Simulation summary

- Cu3Sn (space group P63/mmc): DFT (PBEsol) (remark: doubtful) DOS near E_F (about ±0.2 eV) 0.289 states/eV per atom
- Sn2Si7C (space group R3m), -1.5% biaxial strain in the (0001) plane: r2SCAN meta-GGA DOS near E_F (about ±0.2 eV) 0.104 states/eV per atom, ΔE vs. the undeformed cell 5.714 meV atom⁻¹, ⟨σ_∥⟩ (tension positive) -2.897 GPa
- scandium oxide (ScO₂) (space group P1̄): HSE03 DOS near E_F (about ±0.2 eV) 0.135 states/eV per atom
- Nb-V-Mo compound NbVMo₂ (space group Fm3̄m): HSE06 hybrid DFT DOS near E_F (about ±0.2 eV) 0.523 states/eV per atom, Fermi velocity averaged over the Fermi surface 8.295 10⁵ m/s
- D019 InNi₃, (112̄0) biaxial strain, ε = +3%: WC DOS near E_F (about ±0.2 eV) 1.199 states/eV per atom, near-E_F spin polarization -38.09 %, maximum atom-resolved spin moment 0.190 Bohr magnetons
- fct PtFe: HSE06 hybrid DFT DOS near E_F (about ±0.2 eV) 0.422 states/eV per atom, near-E_F spin polarization -47.62 %, maximum atom-resolved spin moment 3.533 Bohr magnetons [experiment: ordered moment 2.8 μB (for Fe, by neutron diffraction, on a bulk sample)]
- Li-Zr-Ir-Ni compound LiZrIrNi (space group F4̄3m): DFT (PBEsol) DOS near E_F (about ±0.2 eV) 0.351 states/eV per atom, Fermi velocity averaged over the Fermi surface 3.386 10⁵ m/s, isotropic shear modulus μ (Hill approximation) 20.19 GPa, Hill Young's modulus E_H 57.96 GPa, C11 151.9 GPa, C12 148.8 GPa
- Y-Au-In compound Y₂Au₂In (space group Cmmm): r²SCAN+SOC DOS near E_F (about ±0.2 eV) 0.527 states/eV per atom
- hafnium ruthenium arsenide (HfRu₂As₂) (space group I4/mmm), in the HfRu₂P₂ lattice: LAK DOS near E_F (about ±0.2 eV) 0.310 states/eV per atom
- Ba-Pt-In-Sn compound BaPtInSn₂ (space group Imm2), +1.6% equibiaxial strain in (001), other strain components zero: HSE06 hybrid DFT DOS near E_F (about ±0.2 eV) 0.355 states/eV per atom, ΔE vs. the undeformed cell 5.489 meV atom⁻¹, ⟨σ_∥⟩ (tension positive) 2.001 GPa
- copper hafnium arsenide (Cu₂HfAs₂) (space group P3̄m1): LAK DOS near E_F (about ±0.2 eV) 0.116 states/eV per atom
- Sc₂MgCAs (space group P4/mmm): r2SCAN meta-GGA DOS near E_F (about ±0.2 eV) 0.363 states/eV per atom, unscreened plasma energy averaged over polarisation directions 3.526 eV, basal-plane Drude plasma energy ħω_p 3.379 eV, Drude ħω_p (c-axis component) 3.802 eV, orientation-averaged ρλ product 19.12 10⁻¹⁶ Ω m², resistivity–mean free path product in the basal plane 19.77 10⁻¹⁶ Ω m²
- GeSc₂Te₄ (space group R3m): r2SCAN meta-GGA DOS near E_F (about ±0.2 eV) 0.193 states/eV per atom
- Cr₃Sr₂As₂O₂ (space group I4̄m2): DFT (PBEsol) DOS near E_F (about ±0.2 eV) 0.492 states/eV per atom, near-E_F spin polarization 44.29 %, maximum atom-resolved spin moment 2.701 Bohr magnetons [experiment: Cr3Sr2As2O2 (I4/mmm): ordered moment 3.1 μB (for Cr, 4 K, neutron powder diffraction)]
- In₂Au₂ZrScMg₂ (space group P4̄m2): r2SCAN meta-GGA DOS near E_F (about ±0.2 eV) 0.325 states/eV per atom
- Y-Ti-Rh compound YTi₂Rh₃ (space group P4/mmm), in the YHf₂Rh₃ lattice: r2SCAN meta-GGA (remark: doubtful) DOS near E_F (about ±0.2 eV) 0.716 states/eV per atom
- Rh-Zn compound Rh₅Zn (space group P4/mmm), +2.4% equibiaxial strain in (001), other strain components zero: rVV10 DOS near E_F (about ±0.2 eV) 1.519 states/eV per atom, ΔE vs. the undeformed cell 22.49 meV atom⁻¹, ⟨σ_∥⟩ (tension positive) 9.781 GPa
- magnesium lanthanum copper germanide (MgLaCu₂Ge₂) (space group P3̄m1), in the MgLaPd₂Ge₂ lattice: DFT (PBEsol) DOS near E_F (about ±0.2 eV) 0.398 states/eV per atom, unscreened plasma energy averaged over polarisation directions 4.359 eV, basal-plane Drude plasma energy ħω_p 4.174 eV, Drude ħω_p (c-axis component) 4.706 eV, orientation-averaged ρλ product 15.58 10⁻¹⁶ Ω m², resistivity–mean free path product in the basal plane 17.17 10⁻¹⁶ Ω m²
- Rh3Sn (space group P63/mmc): WC DOS near E_F (about ±0.2 eV) 0.847 states/eV per atom
- Pt-Pd compound Pt₅Pd (space group Cmmm): r²SCAN+SOC DOS near E_F (about ±0.2 eV) 1.570 states/eV per atom
- Ti₃S₄Se₂ (space group P3m1): SOGGA11 DOS near E_F (about ±0.2 eV) 0.229 states/eV per atom
- beta-Sn, uniaxial strain ∥ [110]: +3%: optB88-vdW DOS near E_F (about ±0.2 eV) 0.525 states/eV per atom, Fermi velocity averaged over the Fermi surface 12.15 10⁵ m/s, unscreened plasma energy averaged over polarisation directions 8.781 eV, orientation-averaged ρλ product 8.459 10⁻¹⁶ Ω m², ΔE vs. the undeformed cell 3.493 meV atom⁻¹, applied uniaxial stress (σ > 0 for tension) 1.391 GPa
- Co-Sn compound CoSn₂ (space group I4/mcm), +3% strain along the [110] axis, no transverse cell relaxation: LDA+SOC DOS near E_F (about ±0.2 eV) 0.534 states/eV per atom
- Sc3ZnO (space group P63/m): revTPSS DOS near E_F (about ±0.2 eV) 1.044 states/eV per atom
- mercury copper selenide (HgCuSe₂) (space group P3m1): SCAN DOS near E_F (about ±0.2 eV) 0.584 states/eV per atom
- Pt-Ni compound PtNi₅ (space group P6̄m2), (0001) biaxial strain, ε = +0.75%: PBEsol+SOC DOS near E_F (about ±0.2 eV) 2.008 states/eV per atom, maximum atom-resolved spin moment 0.695 Bohr magnetons, largest magnitude of the atomic orbital moment μ_L 0.066 Bohr magnetons
- niobium titanium ruthenium nitride (NbTi₂RuN₄) (space group P3m1): DFT (PBEsol) DOS near E_F (about ±0.2 eV) 0.668 states/eV per atom, isotropic shear modulus μ (Hill approximation) 162.0 GPa, Hill Young's modulus E_H 413.4 GPa, C11 478.8 GPa, C12 208.3 GPa, C13 179.1 GPa
- Y-Au-Cd compound YAu₂Cd (space group Fm3̄m): HSE06 hybrid DFT DOS near E_F (about ±0.2 eV) 0.452 states/eV per atom, Fermi velocity averaged over the Fermi surface 8.708 10⁵ m/s
- TiP-type MoC: r²SCAN+SOC DOS near E_F (about ±0.2 eV) 0.332 states/eV per atom
- TiWS₂Se₂ (space group P6̄m2): DFT-LDA DOS near E_F (about ±0.2 eV) 0.215 states/eV per atom
- Zr-Pt-Cu compound Zr₄PtCu (space group Cmmm): AM05 DOS near E_F (about ±0.2 eV) 0.750 states/eV per atom
- niobium zirconium titanium nitride (NbZr₂TiN₄) (space group Pmm2): vdW-DF2 DOS near E_F (about ±0.2 eV) 0.387 states/eV per atom